Simulation summary

Compound	Symmetry	expt.	Theory	Computed energy band gap [eV]
trigonal AsGeO$_8$Tl$_6$	P3	-	r2SCAN	0.00
orthorhombic dilithium carbonate	Cmc2$_1$	Li2CO3 (C2/c): optical gap = 7.5 eV (roughly, between 7.1 and 7.6 eV by the onset's assumed shape, at 295 K, by reflection electron energy loss spectroscopy)	HSE06	7.32
monoclinic Co$_2$K$_2$O$_5$	C2/m	-	r2SCAN+U	1.22
tetragonal Ge$_2$LaMnRu	P4/nmm	-	r2SCAN	0.00
monoclinic Lu$_4$O$_9$Yb$_3$	C2/m	-	HSE06	1.16
monoclinic Co$_2$LiMn$_3$O$_8$	Cm	-	r2SCAN	0.39
orthorhombic As$_2$GaK$_2$Na	Ibam	-	DD-r2SCANH with spin-orbit coupling	2.00
tetragonal LaP$_2$Rh$_2$	P4/nmm	-	r2SCAN	0.00
orthorhombic O$_8$SbSn$_2$Tl	Imm2	-	r2SCAN+rVV10	0.91
rhombohedral ordered CdTe$_{0.6}$Se$_{0.4}$	R3m	CdTe0.6Se0.4 (alloy): band gap = 1.32 eV (minimum of gap versus composition)	HSE06	1.05
rhombohedral CaN$_2$Sn	R$\bar{3}$m	band gap = 2.3 eV (UV-vis diffuse reflectance)	DD-r2SCANH with spin-orbit coupling	3.11
trigonal Ga$_2$Se$_3$Sn	P3m1	-	r2SCAN+rVV10	1.14